Simulation summary

We ran r2SCANh on vanadium antimonate [#109] and found that its mean atomic volume is 10.9 Å^3/atom.
When GaO2Si [#1] is calculated with r2SCAN, the mean atomic volume is 16.0 Å^3/atom.
We ran r2SCAN on Hf3Si5 [#189] and found that its mean atomic volume is 16.2 Å^3/atom.
When O3Re3Th [#67] is calculated with r2SCAN, the mean atomic volume is 13.9 Å^3/atom.
When AsNi3Ti2Zr [#25] is calculated with r2SCAN, the mean atomic volume is 14.2 Å^3/atom.
When IrMoO5 [#2] is calculated with r2SCAN+rVV10, the mean atomic volume is 11.2 Å^3/atom.
We ran r2SCAN on ordered Sr0.5Ca0.5VO3 [#26] and found that its mean atomic volume is 11.0 Å^3/atom.
We ran r2SCAN+rVV10 on Zn3NiTe5 [Pm] (no spin) and found that its mean atomic volume is 26.8 Å^3/atom.
We ran HSE06+D3 on Re(NH3)2O(OH)2·2H2O [#5] and found that its mean atomic volume is 7.3 Å^3/atom.
When Ge3Ru2 [#60] is calculated with HSE06, the mean atomic volume is 14.9 Å^3/atom. In the lab, it shows a volume of 15.11 Å³/atom (diffraction).
When As3SbTh3 [#198] is calculated with r2SCAN+rVV10, the mean atomic volume is 26.2 Å^3/atom.
We ran r2SCAN+rVV10 on NbSn2Bi [P-1] and found that its mean atomic volume is 25.9 Å^3/atom.
We ran r2SCAN+U on Ge2NiO5 [#2] and found that its mean atomic volume is 9.6 Å^3/atom.
When InSSi [#164] is calculated with r2SCAN+rVV10, the mean atomic volume is 24.3 Å^3/atom.
We ran r2SCAN on Ca2O5Pd2 [#6] and found that its mean atomic volume is 12.5 Å^3/atom.
We ran r2SCAN+rVV10 on PtTh2H3O2 [Immm] and found that its mean atomic volume is 12.5 Å^3/atom.
We ran r2SCAN on CrGe2V [#12] and found that its mean atomic volume is 15.6 Å^3/atom.
We ran r2SCAN+rVV10 on Nb2O7Zr [#14] and found that its mean atomic volume is 11.8 Å^3/atom.
We ran r2SCAN on PbCuO2 [Imma] and found that its mean atomic volume is 14.2 Å^3/atom.
We ran r2SCAN+rVV10 on CO6SnZn2 [#2] and found that its mean atomic volume is 11.7 Å^3/atom.
We ran r2SCAN on InMg3N3 [#10] and found that its mean atomic volume is 13.5 Å^3/atom.
When Ca3LaAlAs4 [P21/c] is calculated with r2SCAN, the mean atomic volume is 26.2 Å^3/atom.
We ran r2SCAN on Al3CrTi4 [#123] and found that its mean atomic volume is 16.2 Å^3/atom.
We ran r2SCAN on Cr5ZnN2 [C2/m] and found that its mean atomic volume is 11.9 Å^3/atom.